Calculated properties

Formula; Symmetry; Functional; Remark; Result; lab value
Mn3Pd12In; P4/mmm, #123; r²SCAN; -; g(E_F) 0.83 per eV per atom; -
ScV4Mn5; P4/mmm, #123; r²SCAN; -; magnetic moment per atom 0.48 Bohr magnetons per atom; -
Sr2Ir4InSb3; P-4m2, #115; r²SCAN; -; "elastic shear modulus 41.1 GPa; E-modulus 111 GPa; Poisson's coefficient ν 0.35; crystallographic density D_x 10.8 g/cm3; bulk modulus (K) 120 GPa; elastic anisotropy index Aᵁ 0.10"; -
Co3Be2Ge; P-3m1; r²SCAN; -; "V_zz at the Be nucleus 0.04 ×10²¹ V/m²; beryllium electric field gradient (EFG) asymmetry parameter 0.00; abs(C_Q) for Be 0.052 MHz; highest nuclear quadrupole resonance frequency of beryllium 0.026 MHz; V_zz at the Ge nucleus 0.40 ×10²¹ V/m²; germanium electric field gradient (EFG) asymmetry parameter 0.00"; -
CdCoCl4; C2/m, #12; r2SCAN+U+rVV10; -; "mean atoms-in-molecules (AIM) basin volume for Cd 15.6 Å3; mean atoms-in-molecules (AIM) basin volume for Co 10.8 Å3; mean atoms-in-molecules (AIM) basin volume for Cl 27.6 Å3"; -
WFe5Al2; I4/mmm, #139; r²SCAN; metallic, and in good metals electrons carry most of the heat; "B/G ratio 2.03; longitudinal sound velocity v_L 5.14 km/s; transverse acoustic velocity 2.81 km/s; average acoustic velocity 3.13 km/s; Debye temperature T_D 400 K; amorphous limit of the lattice thermal conductivity 1.1 W/m-K"; -
Na6Cu9(PO4)8; P-1, #2; r2SCAN+U; -; V/N 11.4 Å3/atom; volume 11.40 Å³/atom (diffraction)
Y8NiZn2; C2/m; r²SCAN; -; g(E_F) 0.49 per eV per atom; -
PbPdCl4; I-4m2, #119; HSE; -; "calculated lowest direct bandgap 2.91 eV; calculated E_gap with SO coupling 2.24 eV; calculated lowest direct energy gap with spin–orbit effects 2.24 eV"; -
Ba3V(BO3)3; R-3, #148; r2SCAN+U; -; V/N 13.3 Å3/atom; -
Tl2CuCrBr6; Fm-3m; r2SCAN+U+rVV10; -; "mean net atomic charge of Tl from Bader analysis 0.75 e; mean net atomic charge of Cu from Bader analysis 0.71 e; mean net atomic charge of Cr from Bader analysis 1.43 e; mean net atomic charge of Br from Bader analysis -0.61 e"; -
Ruddlesden–Popper Li2SrTa2O7; I4/mmm, #139; HSE; -; "calculated lowest direct bandgap 4.16 eV; calculated E_gap with SO coupling 3.68 eV; calculated lowest direct energy gap with spin–orbit effects 4.09 eV"; "band gap 3.9 eV (powder, diffuse reflectance); Li2SrTa2O7 (Cmcm): optical gap 3.9 eV (roughly, at an unstated temperature, by diffuse reflectance, on a powder)"
Y3IrAl3Sn2; P-62m, #189; r²SCAN; -; ⟨ε_2^inter⟩ (800–2500 nm) 11; -
MgAg14Al; Amm2, #38; r²SCAN; -; V/N 17.2 Å3/atom; -
Na2MnAlS4; I-4; r²SCAN; -; ΔE_f -1.22 eV/atom; -
Co3Ni2Ir4; C2/m; r²SCAN; -; "density of states at the Fermi level with spin-orbit coupling 0.96 per eV per atom; spin-orbit-corrected cohesive energy E_coh 5.35 eV/atom"; -
Rb3Na2IrO6; C2/m; r²SCAN; -; "occupation n_4p per Rb atom 5.9; band center ε_4p − E_F of occupied Rb states -10.86 eV; occupation n_5d per Ir atom 5.9; band center ε_5d − E_F of occupied Ir states -5.56 eV; occupation n_2p per O atom 5.0; band center ε_2p − E_F of occupied O states -2.41 eV"; -
RbBiCr4O14; P21/c, #14; r²SCAN; -; "electron effective mass along the b axis 6.3 m₀; electron effective mass along the c axis 18 m₀"; -
silver indium ditelluride; P-4m2, #115; r2SCAN+rVV10; -; "m_n* parallel to the (001) plane 0.056 m₀; electron effective mass along the c axis 0.069 m₀"; -
Ag3GaBr2F6; C2/m, #12; r²SCAN; -; "mean net atomic charge of Ag from Bader analysis 0.88 e; mean net atomic charge of Ga from Bader analysis 2.18 e; mean net atomic charge of Br from Bader analysis -0.18 e; mean net atomic charge of F from Bader analysis -0.74 e"; -
Ag5SbSe4; Immm; r²SCAN; -; "B/G ratio 4.23; longitudinal sound velocity v_L 3.36 km/s; transverse acoustic velocity 1.42 km/s; average acoustic velocity 1.61 km/s; Debye temperature T_D 167 K; amorphous limit of the lattice thermal conductivity 0.42 W/m-K"; -
magnesium metasilicate; Pna21, #33; r²SCAN; -; r2SCAN-calculated gap in the absence of spin-orbit effects 5.68 eV; MgSiO3 (enstatite, Pbca): band gap 8.8 eV (300 K, normal-incidence specular reflectance)
BaAgB3S6; Cc, #9; r²SCAN; -; VBM-referenced center of mass of the occupied S 3p partial DOS -2.92 eV; -
Mg2TaPt9; P4/mmm, #123; r²SCAN; -; "mean atoms-in-molecules (AIM) basin volume for Mg 5.0 Å3; mean atoms-in-molecules (AIM) basin volume for Ta 11.4 Å3; mean atoms-in-molecules (AIM) basin volume for Pt 18.0 Å3"; -
Ce2SeCl2; R-3m, #166; r2SCAN+rVV10; -; calculated band gap E_g 0.00 eV; -
CaAgF4; I41/a, #88; r²SCAN; -; ΔE_f -2.71 eV/atom; -
MgHfCl6; P-31c; r2SCAN+rVV10; -; "V_zz at the Mg nucleus 0.029 ×10²¹ V/m²; magnesium electric field gradient (EFG) asymmetry parameter 0.00; abs(C_Q) for Mg 0.141 MHz; highest nuclear quadrupole resonance frequency of magnesium 0.042 MHz; V_zz at the Hf nucleus 1.26 ×10²¹ V/m²; hafnium electric field gradient (EFG) asymmetry parameter 0.00"; -
BiMnWO6; Cc; r2SCAN+U; -; "dE_g/dP -38.1 meV/GPa; calculated dE_g/d ln V 2.70 eV; calculated hydrostatic deformation potential of the lowest direct gap (dE/d ln V) 2.15 eV; volume scaling exponent of the magnetic moment 0.08; bulk modulus (K) 70.8 GPa"; -
AgPd(SO4)2; P-1, #2; r²SCAN; -; compression modulus 48 GPa; -
NiSi3P3; P21, #4; r²SCAN; -; V/N 15.9 Å3/atom; -
K4Cu3Cl10; I4/mmm, #139; HSE; -; calculated band gap E_g 0.00 eV; -
Sc5Ga2Al; I4/mcm, #140; r²SCAN; -; "mean net atomic charge of Sc from Bader analysis 1.34 e; mean net atomic charge of Ga from Bader analysis -2.03 e; mean net atomic charge of Al from Bader analysis -2.59 e"; -